K2CaZrS4 [P2/m, #10] by sX-LDA => theoretical bandgap 1.60 eV
CaMgTl2Br6 [R-3, #148] by PBEsol => ρ_calc 5.085 g/cm3, mean NN distance 2.803 Å, a 7.682 Å, lattice constant c 18.26 Å, average distance between Br and its 2 nearest neighbours 2.755 Å
YFe2Ga2C [P4/mmm, #123] by HISS => lowest optical phonon frequency at Γ (imaginary shown as negative) 136.0 cm-1
solid hydrogen peroxide (HO) [P41212], at 4 GPa by HSE06+D3 => a 3.834 Å, lattice constant c 7.378 Å, ρ_calc 2.083 g/cm3, mean NN distance 0.996 Å, min. H–1NN distance 0.996 Å, d_max from H to its first coordination shell 0.996 Å [experiment: HO (solid, P41212) at ambient pressure: density 1.71 g/cm³; HO (tetragonal, P41212) at ambient pressure: a = 4.06, c = 8 Å]
La2GaTe [Cmcm, #63] by r²SCAN => ρ_calc 6.244 g/cm3, mean NN distance 3.121 Å, a 4.658 Å, b lattice parameter 24.48 Å, lattice constant c 4.431 Å, ⟨d_NN⟩ (Ga site, 9-fold coordination) 3.190 Å
MgAlGaSnAs4 [I-4, #82], at 2 GPa by PBEsol => volume per atom 24.2 Å³ per atom
CdGa2S4 [P-42m, #111] by PBEsol => volume per atom 22.2 Å³ per atom [experiment: CdGa2S4 (I-4): volume 22.37 Å³/atom (diffraction)]
ScS [P-6m2, #187], on the lattice of ScSe by HSE12+SOC => theoretical bandgap 0.00 eV [experiment: unstrained ScS (Fm-3m): band gap 0 eV (metallic, no gap)]